Calculated properties

## CsCl-type AlRu, (110) facet, 10.5 Å film
BLYP results
electron work function: 4.35 eV

## GeIn2Te4, Cl atom occupying a Te lattice site (ClTe) (6-fold site) in a sheet, 6.25% Cl
r²SCAN results
vertical distance between the top and bottom atoms: 10.67 Å
average distance from the dopant site to its 6 nearest neighbors: 3.149 Å
relative change in area per atom: 0.074 %

## t-hafnium oxide, (100) facet, 5.4 Å film
r²SCAN results
surface energy σ: 2.01 J/m²

## RuCu2 [No. 139], (001) facet, 11.6 Å film
GGA-PBEsol results
electron work function: 4.83 eV

## TaCr2 [No. 194], (10-10) facet, 12.6 Å film
r²SCAN results
remark: doubtful: it includes the strain energy of another functional's geometry
surface energy σ: 3.50 J/m²

## TaSiC2 [No. 160], (11-20) facet, 8.0 Å film
GGA-PBEsol results
electron work function: 4.18 eV

## PtCoO2 delafossite, (11-20) facet, 8.4 Å film
PW91 results
calculated band gap: 0.00 eV
lab value: bulk PtCoO2 (delafossite 3R, R-3m): band gap 0 eV (metallic, no gap)

## Au2P3 [No. 12], Ag atom occupying an Au lattice site (AgAu) (2-fold site), 1 in 12
PET-OMat-S (machine-learned potential) results
energy of substitution: 0.32 eV

## MgCdZnS3 [C2221]
GGA-PBEsol results
cell volume per atom: 22.1 Å^3/atom

## ordered Hf0.5Ti0.5N [No. 59]
GGA-PBEsol results
remark: doubtful: it includes the strain energy of another functional's geometry
ΔHf: -1.93 eV per atom

## rhodium (Rh), thin film exposing the (110) face, about 13 Å thick, with Ru for the outermost Rh
GGA-PBE results
DOS near EF (about ±0.2 eV): 1.469 states/eV per atom

## Mg2Ga3AlO8 [Cm], F substituting for O (site 6 of 6), 6.25% F
GGA-PBE results
lattice parameter a: 10.36 Å
lattice parameter b: 5.988 Å
c lattice constant: 5.989 Å
average distance from the dopant site to its 4 nearest neighbors: 2.168 Å
relative change in volume per atom: 3.007 %

## Ta2MoCo9 [No. 166], (0001) facet, 12.3 Å film
GGA-PBEsol results
electron work function: 5.02 eV

## SnPb3Te4 [No. 221]
GGA-PBE results
isotropic shear modulus μ (Hill approximation): 24.54 GPa
E_VRH: 60.91 GPa
highest zone-center phonon frequency of the computed cell: 74.01 cm⁻¹
polycrystalline Poisson's ratio ν (Hill average): 0.241
longitudinal acoustic velocity (polycrystalline average): 3.106 km/s
polycrystalline shear wave velocity: 1.815 km/s

## Mg2Zn3S5 [Cm]
HSE06@PBE results
calculated width of the largest electronic gap close to EF: 3.569 eV
calculated energy separation between the highest filled and lowest empty states: 3.569 eV

## BaSrCl4 [P4/mmm]
GGA-PBEsol results
calculated Eg^dir: 5.043 eV

## HfSnO4 [No. 65]
revPBE results
calculated width of the largest electronic gap close to EF: 2.244 eV
calculated energy separation between the highest filled and lowest empty states: 2.244 eV

## wurtzite InN [P63mc], (11-20) surface, 5.4 Å film
PBEsol+D3 results
ionisation energy: 5.13 eV

## Mo3S4SeTe [No. 8], Br atom occupying a S lattice site (BrS) (site 1 of 4), 1 in 20
MACE-MPA-0 (machine-learned potential) results
remark: doubtful: it includes the strain energy of another functional's geometry
energy of substitution: 1.02 eV

## corundum-type In2O3 [R-3c]
r²SCAN results
remark: doubtful: it includes the strain energy of another functional's geometry
ΔHf: -1.86 eV per atom
lab value: formation enthalpy -925.92 kJ/mol, or -1.9193 eV/atom (α, 298 K)

## TiVO4 [No. 65], (010) facet, 6.5 Å film
GGA-PBEsol results
electron work function: 5.17 eV

## W2MoGe3Si3 [No. 8]
rev-vdW-DF2 results
DOS near EF (about ±0.2 eV): 0.151 states/eV per atom

## ditantalum silicide (Ta2Si) [No. 140], neutral Ta vacancy (VTa), 24-atom cell
GGA-PBE results
DOS near EF (about ±0.4 eV): 0.587 states/eV per atom

## ordered In0.8Ga0.2As [No. 8], neutral native In interstitial (In_i), 30-atom cell, from the pure elements
WC results
remark: doubtful: it includes the strain energy of another functional's geometry
E_f: 2.15 eV

## HfPtS4 [No. 10], atomically thin sheet, 1 layer
PBE+D3(BJ) results
electron affinity: 5.13 eV

## ordered Sn0.5Ge0.5O2 [No. 65], (100) facet, 12.9 Å film
HSE06@PBE results
calculated band gap: 2.33 eV

## Mo2SSe3 [P3m1], neutral S-on-Se antisite (site 1 of 3), 24-atom cell, from the pure elements
GGA-PBEsol results
remark: doubtful: it includes the strain energy of another functional's geometry
E_f: -0.61 eV

## Ta2Nb3CN4 [No. 139], (110) facet, 6.6 Å film
GGA-PBEsol results
avg. NN distance rNN: 2.112 Å
slab thickness between the outermost nuclei: 4.758 Å
shortest nearest-neighbor distance: 2.021 Å

## strontium hydride bromide (SrHBr) [No. 129], neutral H vacancy (VH), 24-atom cell
GGA-PBE results
total spin magnetic moment of the cell: 1 μ_B
maximum spin magnetic moment on a single atom: 0.037 μ_B

## ordered Mg0.75Zn0.25O [No. 139], (100) facet, 4.3 Å film
HSE06@PBE results
calculated Eg^dir: 4.325 eV

## zinc-blende InSb [F-43m], (110) surface, 9.1 Å film
SevenNet-l3i5 (machine-learned potential) results
surface energy σ: 0.27 J/m²

## LiMnS2 [No. 166], (11-20) facet, 7.0 Å film
MACE-MPA-0 (machine-learned potential) results
remark: not the ground state
surface energy σ: 0.50 J/m²